Within HSE06, tetragonal Ra$_{2}$IBrF$_{2}$ (P4/nmm, tetragonal) is found to have a theoretical smallest direct band-gap energy E$_{g}$,dir of 5.05 eV.

ScOs2Si2 (I4/mmm) was studied in r2SCAN, where its magnetic moment per atom equals 0.00 Bohr magnetons per atom.

Within r2SCAN, monoclinic AcBiTe (P2$_{1}$/m, monoclinic) (wavelength: 633, thickness: 10) is found to have a power reflection coefficient at 633 nm of 39 %, a plasmonic quality factor −ε$_{1}$/ε$_{2}$ at 633 nm of 0.00, a lightness L* of 58, a CIE a* of 15, a CIELAB b* of -2 and a CIELAB chroma C*$_{ab}$ of 15.

Within HSE06, wolframite-type ScNbO$_{4}$ is found to have a theoretical band gap of 5.14 eV. Measurements on ScNbO4 (P2/c) find a band gap of 4.8 eV (monoclinic wolframite-type, powder, UV-vis diffuse reflectance).

cubic Ca$_{3}$AsCl$_{3}$ (Pm-3m, cubic) was studied in HSE06 with spin-orbit coupling where it matters, where its electron effective mass m* equals 0.53 m_0.

Within rev-vdW-DF2, monoclinic Y$_{2}$Br$_{3}$ (C2/m, monoclinic) is found to have a magnetic moment per atom of 0.00 Bohr magnetons per atom.

orthorhombic KCuThSe$_{3}$ (Cmcm, orthorhombic) was studied in r2SCAN (remark: without LO-TO splitting), where its maximum zone-center phonon frequency (no LO-TO splitting) equals 203 cm⁻¹.

Within r2SCAN, hexagonal YNi$_{3}$H (P6$_{3}$/mmc, hexagonal) is found to have a magnetic moment per atom of 0.00 Bohr magnetons per atom.